Calculated properties

r2SCAN run on CuNiPTe2 (Cmc2_1) finished: density = 6.736 g/cm³, mean distance to the nearest neighbour = 2.458 Å, lattice constant a = 3.778 Å, lattice constant b = 17.37 Å, lattice constant c = 6.139 Å, mean distance from the Ni site to its 6 nearest neighbours = 2.489 Å
HSE06 run on BaHfN2O8 (P-3) finished: density = 5.261 g/cm³, mean distance to the nearest neighbour = 1.535 Å, lattice constant a = 4.708 Å, lattice constant c = 7.759 Å, mean distance from the Ba site to its 12 nearest neighbours = 2.946 Å
PBEsol run on SeTeZr (P1), P1 order with 58% unlike pairs finished: density = 7.059 g/cm³, mean distance to the nearest neighbour = 2.770 Å, lattice constant a = 5.745 Å, lattice constant b = 7.236 Å, lattice constant c = 7.483 Å
r2SCAN run on half-Heusler ScAuSn (F-43m) finished: density = 8.867 g/cm³, mean distance to the nearest neighbour = 2.799 Å, lattice constant a = 6.464 Å, shortest distance from Au to another atom = 2.799 Å; vs observed: a = 6.419 Å (diffraction)
r2SCAN run on Pb3Pt3STe5 (Cm) finished: density = 8.879 g/cm³, mean distance to the nearest neighbour = 2.708 Å, lattice constant a = 20.50 Å, lattice constant b = 3.998 Å, lattice constant c = 8.892 Å, β of the conventional cell = 105.6 °
r2SCAN run on Ag4AuHf (F-43m) finished: density = 12.41 g/cm³, mean distance to the nearest neighbour = 2.826 Å, lattice constant a = 7.559 Å, mean distance from the Ag site to its 6 nearest neighbours = 2.672 Å
r2SCAN run on Cd2MgS2Se (Imm2) finished: density = 4.244 g/cm³, mean distance to the nearest neighbour = 2.497 Å, lattice constant a = 4.178 Å, lattice constant b = 12.47 Å, lattice constant c = 5.890 Å, mean distance from the Mg site to its 4 nearest neighbours = 2.500 Å
HSE06 run on Cs2I6LiY (Fm-3m), +1% uniaxial strain along [110] finished: density = 4.268 g/cm³, mean distance to the nearest neighbour = 3.250 Å, shortest distance from Y to its first shell of neighbours = 3.010 Å, longest distance from Y to its first shell of neighbours = 3.014 Å, mean transverse strain = -0.276 %
r2SCAN run on Pb2Ta (P6_222) finished: density = 14.31 g/cm³, mean distance to the nearest neighbour = 2.994 Å, lattice constant a = 5.614 Å, lattice constant c = 7.593 Å, mean distance from the Pb site to its 10 nearest neighbours = 3.150 Å
PBEsol run on RbSe2Tm (R-3m) finished: density = 5.816 g/cm³, mean distance to the nearest neighbour = 2.982 Å, lattice constant a = 4.169 Å, lattice constant c = 23.46 Å, mean distance from the Rb site to its 6 nearest neighbours = 3.396 Å
r2SCAN run on La4ZrN5 (I4/m) finished: density = 7.006 g/cm³, mean distance to the nearest neighbour = 2.408 Å, lattice constant a = 8.127 Å, lattice constant c = 5.145 Å, mean distance from the La site to its 6 nearest neighbours = 2.629 Å
PBEsol run on Co7Mn (P-6m2) (remark: doubtful) finished: density = 9.441 g/cm³, mean distance to the nearest neighbour = 2.420 Å, lattice constant a = 4.920 Å, lattice constant c = 3.922 Å, mean distance from the Mn site to its 12 nearest neighbours = 2.443 Å